{"compound": "hydroxylated m-HfO2(-111) with 2.3 terminal and 2.3 bridging OH groups per nm²", "system": "band of the bend of OH bonded to Hf (mixed with the torsion of OH bonded to Hf; the lower in wavenumber of 2 such; one mode per cell) at the reacting site after the step Mo(CO)6 → Mo(CO)5* + CO, slab model with a cell area of 1.3 nm²", "method": "r2SCAN+rVV10", "remark": "not checked against measurements; the product may have lower forms; less sure, as it couples to atoms that were held", "infrared intensity per cell for polarization perpendicular to the surface [km/mol]": 13}
{"compound": "the gas-phase dissociation SnMe(NH2)3⁺ → Sn(NH2)3 + CH3⁺", "method": "ωB97M-V//ωB97X-D3(BJ)", "remark": "not checked against measurements", "reaction energy for dissociation at 0 K [eV]": 4.30}
{"compound": "the reactant complex of the gas-phase reaction CH3CH2SH + Si(O)(OSiH3)2 → Si(OH)(OSiH3)2(SCH2CH3)", "system": "singlet; second reactant: a molecular model of a silanone, which is an Si=O; surface modeled: silica", "method": "ωB97X-D3(BJ)", "S − S(separated reactants) at 298 K and 1 bar [J/(mol K)]": -180.1, "net charge of the first reactant fragment from Hirshfeld population analysis [e]": 0.40}
{"compound": "Si-I", "system": "lattice vacancy (V(Si)), charge -1, spin 1/2, about C2v symmetry, nucleus: Si with 4 Si at 2.35 to 2.36 Å, 3.99 Å from the atom with the most spin, mean of 4 alike", "method": "DD-PBE0 on HSE06 geometries", "remark": "not the lowest state that a search found; the ground state is unsure", "Voronoi spin population of the atom [electrons]": 0.017}
{"compound": "amorphous MoO3 with 4.1 × 10¹⁴ OH/cm² (model of Mo native oxide)", "system": "reaction O-H* + Ru(dmbd)(CO)3 → O-Ru(CO)3(dmbd·H)* (Ru(dmbd)(CO)3 = tricarbonyl(2,3-dimethylbutadiene)ruthenium), 1.46 nm² supercell, gas pressure 10 Pa", "method": "transition-state theory on optB88-vdW//r2SCAN+rVV10", "remark": "r2SCAN+rVV10 missed its lab check on sticking probabilities; a lower path may exist; a structure isn't fully relaxed; one patch of a glass that a learned potential made; the path was followed in a higher electronic state", "log10 of the reverse rate constant in s⁻¹ at 250 °C": 5.5}
{"compound": "amorphous Si3N4 surface with 4.3 NH2 nm⁻² and 4.3 NH nm⁻²", "system": "reaction MoOF4 → MoOF3* + F* at a full inhibitor layer of acetic acid (bound by AcOH + NH2* → C2H3O2* + NH3; 4.3 per nm²), 1.16 nm² supercell, gas pressure 10 Pa", "method": "transition-state theory on HSE06-D3(BJ)//r2SCAN+rVV10", "remark": "not checked against measurements; from a constrained structure, not a true saddle; its edge-sharing tetrahedra may be unusually reactive; one patch of a glass that a learned potential made; the slab has a lower form; the true top may be higher; with estimated vibrations", "log10 of the first-order rate constant for reaction of the adsorbed species, in s⁻¹, at 400 °C": 2.5}
{"compound": "monoclinic HfZrO4", "space_group": "Pc", "system": "copper atom occupying a hafnium lattice site (Cu(Hf)), net spin moment: 4 μB for charge +1, 3 μB for charge 0", "method": "HISS", "remark": "one charge is never the lowest (negative U); the same atoms are lower as another defect; the spin is unsure; such values missed their lab check", "energy released on relaxing charge state +1 from the equilibrium geometry of charge state 0 to its own [eV]": 1.18, "Huang–Rhys factor S for relaxation in charge state +1 from the geometry of charge state 0": 36, "ħω_eff, charge state q = +1, along the +1/0 configuration coordinate [meV]": 28, "energy released on relaxing charge state 0 from the equilibrium geometry of charge state +1 to its own [eV]": 1.10, "Huang–Rhys factor S for relaxation in charge state 0 from the geometry of charge state +1": 32, "ħω_eff, charge state q = 0, along the +1/0 configuration coordinate [meV]": 29}
{"compound": "CH2CC(O)CCHCHC* → CHCC(O)CCHCHC* + H* on Ir(111)", "method": "harmonic transition-state theory on r2SCAN+rVV10//rev-vdW-DF2", "remark": "the same calculation in rev-vdW-DF2 missed its lab check on barriers", "log10 of the forward rate coefficient in s⁻¹ at 200 °C": 10.1, "log10 of the forward rate coefficient in s⁻¹ at 300 °C": 10.6, "log10 of the forward rate coefficient in s⁻¹ at 400 °C": 11.0, "base-10 logarithm of the per-site reverse rate constant in s⁻¹ at 300 °C and unit coverages": 7.1}
{"compound": "Cu2O(100) with 5.6 bridging OH/nm² (model of native copper oxide)", "system": "reaction Mo(C6H6)2 → C12H11Mo* + H* (by C-H scission), 1.43 nm² supercell, gas pressure 10 Pa", "method": "transition-state theory on HSE06-D3(BJ)//r2SCAN+rVV10", "remark": "r2SCAN+rVV10 missed its lab check on sticking probabilities; a lower path may exist; a structure isn't fully relaxed", "base-10 logarithm of the per-site forward rate in s⁻¹ at 250 °C, assuming no reverse reaction": -8.5}
{"compound": "amorphous SiO2 with 4.1 OH/nm²", "system": "reaction RuCpEt(CO)2 → Ru(C5H5)Et(CO)* + CO (RuCpEt(CO)2 = dicarbonyl(cyclopentadienyl)(ethyl)ruthenium), 1.45 nm² periodic slab model", "method": "ωB97M-V//r2SCAN+rVV10", "remark": "not checked against measurements; one patch of a glass that a learned potential made; the slab has a lower form", "reaction energy to the adsorbed products, relative to the separated reactants [eV]": 0.66, "reaction energy from the separated reactants to the separated products [eV]": 0.95, "annealed-surface reaction energy, separated reactants to separated products [eV]": 0.78, "gaseous product desorption energy [eV]": 0.29}
{"compound": "gas-phase reaction As(OEt)3 + NH3 → As(NH2)(OEt)2 + EtOH", "method": "CCSD(T)//PBE0-D3(BJ)", "remark": "not checked against measurements", "reaction enthalpy at 298 K [kJ/mol]": 29.7}
{"compound": "amorphous InGaZnO4 (cooled at 3 K/ps)", "system": "O atom (neighbours Ga at 1.89 Å (which has 4 O), In at 2.09 Å (6 O), Zn at 2.18 Å (3 O), In at 2.18 Å (6 O); 2.99 Å from the defect) at interstitial H (charge -1; as H on metal; nearest metals Zn at 1.5 Å, Ga at 2.5 Å, Ga at 2.7 Å, In at 2.9 Å and Ga at 3.0 Å)", "method": "LAK ΔSCF on r2SCAN geometries", "remark": "not checked against measurements; a learned potential made the glass; usually not the lowest form at this charge; includes a lasting rearrangement of the glass; without the cell's charged background, about 0.2 eV higher per unit of positive charge", "ΔEB(O 1s) with respect to the pristine-film O average [eV]": 0.46}
{"compound": "alpha-GaN", "system": "iron atom occupying a gallium lattice site (Fe(Ga)), charge 0, spin 5/2, about C3v symmetry, nucleus: N with 3 Ga at 1.95 Å and 1 Fe at 1.97 Å, 1.97 Å from the atom with the most spin", "method": "PBEsol on HSE06 geometries", "a_iso(¹⁴N) [MHz]": 4.51, "dipolar hyperfine coupling T of ¹⁴N (A∥ = A_iso + 2T) [MHz]": 0.92, "¹⁴N NQCC [MHz]": -0.73, "Voronoi spin population of the atom [electrons]": 0.200}
{"compound": "a-InZnO (In:Zn = 1:1)", "system": "O atom (bonded to 3 In and 1 Zn; 3.93 Å from the defect) at an O vacancy holding two H (charge 0; as two H on metals; the missing O was bonded to 4 In; nearest metals In at 2.1 Å, In at 2.2 Å, In at 2.2 Å, In at 2.3 Å and Zn at 3.5 Å)", "method": "r2SCAN meta-GGA", "remark": "such values missed their lab check; a learned potential made the glass", "oxygen-17 quadrupolar coupling C_Q [MHz]": 1.57, "EFG asymmetry parameter η": 0.12}
{"compound": "cubic Mo", "space_group": "Im-3m", "system": "Ge solute substituting for Mo at the 71° mixed dislocation with Burgers vector 1/2⟨111⟩, Burgers vector b = 1/2⟨111⟩, ξ = ⟨111⟩, glide on (110), linear defect density of 1 per 8.1 Å", "method": "RPBE on PBEsol geometries", "remark": "the same calculation in r2SCAN missed its lab check in other metals", "defect–dislocation interaction energy, with attraction counted as positive [eV]": 0.83}
{"compound": "amorphous Al2O3 with 7.2 OH/nm²", "system": "reaction O-H* + HfCl4 → O-HfCl3* + HCl at a full inhibitor layer of bis(dimethylamino)dimethylsilane (bound by SiMe2(NMe2)2 + H* → SiC4H12N* + C2H7N; 1.8 per nm²), 1.11 nm² periodic slab model", "method": "optB88-vdW//r2SCAN+rVV10", "remark": "not checked against measurements; one patch of a glass that a learned potential made; the separated products may be too high; the slab has a lower form", "reaction energy from the separated reactants to the separated products [eV]": -0.05}
{"compound": "tetragonal Ru2Al3", "space_group": "I4/mmm", "system": "random vacancies on the Ru sublattice, 8% of Ru sites, equivalent to 3.0 per 100 total lattice sites", "method": "r2SCAN on PBEsol geometries", "g(EF), electronic density of states per atom at the Fermi level [states/(eV atom)]": 0.28}
{"compound": "substitutional fluorine impurity (F_O) in amorphous In-Ga-Zn-O of composition In:Ga:Zn = 2:1:1", "system": "site-averaged, EF at the CBM, relative to ½F2 and ½O2", "method": "r2SCAN meta-GGA", "remark": "a learned potential made the glass; not checked against measurements; some sites trap no further electrons", "E_form, charge state +1 [eV]": -1.08}
{"compound": "monoclinic HfO2(001) between TaC(001) electrodes", "system": "C atom (bonded to 6 Ta at 2.21 to 2.27 Å; 4.4 Å into the electrode from the electrode's outer plane) in a stack", "method": "PBEsol ΔSCF on r2SCAN geometries", "remark": "atoms' shifts narrowly missed their lab check; one small model of the interface", "C 1s binding energy relative to the Fermi level, calibrated to one measured line [eV]": 283.34, "C 1s BE shift vs. the electrode-interior average [eV]": 0.00, "initial-state ΔBE(C 1s) vs. mean line in the electrode interior [eV]": 0.00, "screening part of the C 1s XPS chemical shift, measured from the mean peak position inside the electrode [eV]": 0.00}
{"compound": "c-In2O3", "system": "sulfur atom occupying an oxygen lattice site (S(O)), total magnetic moment 0 μB for q = +4 and 1 μB for q = +3, metastable configuration at q = +4", "method": "DD-r2SCAN", "remark": "the same atoms are lower as another defect; one charge is never the lowest (negative U); one vibration describes it poorly; the host also self-traps holes; from an extrapolated curve; such barriers missed their lab check, and real ones can be far lower", "Marcus activation energy for hole capture by the defect in charge state +3 [eV]": 0.28}
{"compound": "pseudomorphic Al0.25Ga0.75N on GaN(0001)", "system": "Ga atom (bonded to 4 N at 1.89 to 2.34 Å and 1 H at 1.94 Å; bonded to the added H; 3.4 Å into the Al0.25Ga0.75N from the interface at the Ga face (0001) of GaN) at interstitial H (charge +1; 5.4 Å into the Al0.25Ga0.75N from the interface at the Ga face (0001) of GaN) in a stack", "method": "PBEsol ΔSCF on HSE06 geometries", "remark": "atoms' shifts narrowly missed their lab check; one small model of the interface; the alloy is an ordered stand-in", "ΔBE (Ga 2p, same atom, with defect minus without) [eV]": 1.02, "Ga 2p binding-energy shift excluding final-state screening, vs. the same atom with no defect [eV]": 1.17, "final-state relaxation contribution to the Ga 2p BE shift vs. the same atom with no defect [eV]": -0.15}
{"compound": "V_O + Se near the interface of a-SiO2 on a-InGaZnO4 (model 2)", "system": "distance from interface 1 into the amorphous InGaZnO4: 1.2 Å", "method": "TASK", "remark": "one site in one model; the glass itself may hold the carrier; its depth differs with its charge; the same calculation in HSE06 missed its lab check", "(+2/0) charge transition level above the a-InGaZnO4 VBM [eV]": 0.62}
{"compound": "WSi2", "system": "step running along the [1-10] direction on the (110) facet, C11b structure, unreconstructed, one layer high, from the vicinal (3 3 -2) surface with terraces 11.7 Å wide, lowest-energy edge termination in PBEsol at midway chemical potentials, whose least coordinated atom is Si with 5 neighbours, with 1 more Si atom per period than the crystal and its terraces would have", "method": "LDA on rescaled PBEsol geometries", "remark": "the same calculation in r2SCAN+rVV10 missed its lab check; not converged with the slab's thickness or the k-mesh; the unreconstructed terrace may be unstable against steps", "step formation energy per period at chemical potentials midway between the elemental limits [meV]": -94, "ledge energy per unit length at the centre of the chemical potential window set by the pure elements [meV/Å]": -20.7, "tungsten-rich step-edge formation energy per repeat (μ_W at its pure-element value) [meV]": 230, "silicon-rich step-edge formation energy per repeat (μ_Si at its pure-element value) [meV]": -418}
{"compound": "CH3F adsorbate on Rh(211)", "method": "optB88-vdW//rev-vdW-DF2", "remark": "the same calculation in rev-vdW-DF2 missed its lab check on binding energies", "ΔG of adsorption at 200 °C and a pressure of 10 Pa, harmonic adsorbate model [eV]": 0.61, "ΔG of adsorption at 300 °C and a pressure of 10 Pa, harmonic adsorbate model [eV]": 0.80, "ΔG of adsorption at 400 °C and a pressure of 10 Pa, harmonic adsorbate model [eV]": 0.99}
{"compound": "gas-phase negative ion formation via e⁻ + CHClI → CHCl⁻ + I", "method": "ωB97M-V//ωB97X-D3(BJ)", "remark": "not checked against measurements", "thermodynamic energy threshold E_thr at 0 K [eV]": 1.07}
{"compound": "an isolated pair of neutral Ar and Sc atoms", "system": "lowest electronic state found, relative to the separate atoms", "method": "scalar-relativistic LDA", "remark": "not checked against measurements", "interaction energy at a separation of 0.2 Å [eV]": 7371.1, "interaction energy at a separation of 0.25 Å [eV]": 4747.3, "interaction energy at a separation of 0.3 Å [eV]": 3150.2, "interaction energy at a separation of 0.35 Å [eV]": 2155.4, "interaction energy at a separation of 0.4 Å [eV]": 1531.9, "interaction energy at a separation of 0.45 Å [eV]": 1123.0}
{"compound": "gaseous AlMe3", "system": "name: trimethylaluminium (TMA)", "method": "r2SCAN-D4//ωB97X-D3(BJ)", "adiabatic ionization potential [eV]": 8.66}
{"compound": "rock salt Al0.83Sc0.17N with Y on 12.5% of the cation sites", "system": "stress-free, one quasi-random Al34Sc8Y6N48 cell", "method": "DFT (PBEsol)", "remark": "not checked against measurements", "lattice parameter a [Å]": 4.266}
{"compound": "hexafluoroacetylacetone (enol) adsorbed on chlorinated rutile TiO2(110), with 2.6 terminal Cl and 2.6 bridging Cl per nm²", "system": "adsorbed without dissociation, 0.87/nm²", "method": "r2SCAN+rVV10", "length of the shortest adsorbate-to-surface F-Ti bond [Å]": 2.39, "length of the shortest adsorbate-to-surface O-Ti bond [Å]": 2.17, "shortest O-H···Cl hydrogen bond length, from adsorbate H to acceptor Cl [Å]": 2.06, "largest C-F bond length change upon adsorption [Å]": 0.042, "largest change in C–C bond distance upon adsorption [Å]": -0.023, "largest C-O bond length change upon adsorption [Å]": -0.021}
{"compound": "tetragonal V3B2", "space_group": "P4/mbm", "method": "DFT (PBEsol)", "lattice parameter a [Å]": 5.6778, "c-axis length [Å]": 2.9829, "experiment": "a = 5.746, c = 3.036 Å (diffraction)"}
{"compound": "rock salt Ga0.75Sc0.25N with Al on 33.3% of the cation sites", "system": "stress-free, one quasi-random Ga20Al16Sc12N48 cell", "method": "HSE06 on r2SCAN+rVV10 geometries", "remark": "the same calculation in r2SCAN+rVV10 missed its lab check", "energy relative to the wurtzite phase [meV per formula unit]": 385.9}
{"compound": "bare tungsten(110)", "system": "reaction MoF6 → MoF5* + F* at a full inhibitor layer of acetylacetone (enol) (bound by Hacac → C5H7O2* + ½ H2; 2.7 per nm²), 1.48 nm² periodic slab model", "method": "r2SCAN+rVV10", "remark": "the inhibitors move aside, over an unknown barrier", "interatomic distance between the reacting molybdenum and fluorine atoms at the transition state [Å]": 2.53, "interatomic distance between the reacting fluorine and tungsten atoms at the transition state [Å]": 3.28}